{"compound": "orthorhombic Mo₂Ni₂Cu₂AlIr", "space_group": "Pmmm", "system": "superlattice with a 2 + 2 repeat", "method": "PET-OMat-S (machine-learned potential)", "volume per atom [Å³ per atom]": 13}
{"compound": "monoclinic ordered CdMg₀.₅Zn₀.₅AsI", "space_group": "Pm", "system": "superlattice with a 1 + 1 repeat", "method": "AM05", "volume per atom [Å³ per atom]": 33}
{"compound": "trigonal ordered Cd₀.₂₅Mg₀.₂₅Zn₀.₅S", "space_group": "P3m1", "method": "revPBE", "volume per atom [Å³ per atom]": 23}
{"compound": "tetragonal FePdNi₂", "space_group": "P4/mmm", "method": "EAM (force field)", "volume per atom [Å³ per atom]": 12}
{"compound": "rhombohedral YAlO₃", "space_group": "R3̄c", "method": "GGA-PBE", "volume per atom [Å³ per atom]": 10, "measured": "YAlO3 (P63/mmc): volume = 12.34 Å³/atom (diffraction)"}
{"compound": "tetragonal HfVO₄", "space_group": "I4̄m2", "method": "PET-OMat-S (machine-learned potential)", "volume per atom [Å³ per atom]": 13}
{"compound": "tetragonal HfSiO₄", "space_group": "I4₁md", "method": "GGA-PBEsol", "volume per atom [Å³ per atom]": 10, "measured": "HfSiO4 (I41/amd): volume = 10.73 Å³/atom (diffraction)"}
{"compound": "triclinic ordered In₀.₂₅Ga₀.₂₅Al₀.₅As₀.₇₅Sb₀.₂₅", "space_group": "P1", "system": "superlattice with a 1 + 1 repeat", "method": "PET-MAD-S 1.6 (machine-learned potential)", "volume per atom [Å³ per atom]": 26}
{"compound": "tetragonal LaPt₂AlSi", "space_group": "P4/nmm", "method": "MACE-MPA-0 (machine-learned potential)", "volume per atom [Å³ per atom]": 19}
{"compound": "tetragonal SrCoO₂", "space_group": "P4/mmm", "method": "GGA-PBE", "volume per atom [Å³ per atom]": 13}
{"compound": "tetragonal ordered CaTe₀.₅Se₀.₅", "space_group": "P4/mmm", "system": "superlattice with a 1 + 1 repeat", "method": "PET-MAD-S 1.6 (machine-learned potential)", "volume per atom [Å³ per atom]": 29}
{"compound": "4H-ZnSe", "space_group": "P6₃mc", "method": "CHGNet 0.3.0 (machine-learned potential)", "volume per atom [Å³ per atom]": 24, "measured": "ZnSe (F-43m): volume = 22.55 Å³/atom (diffraction)"}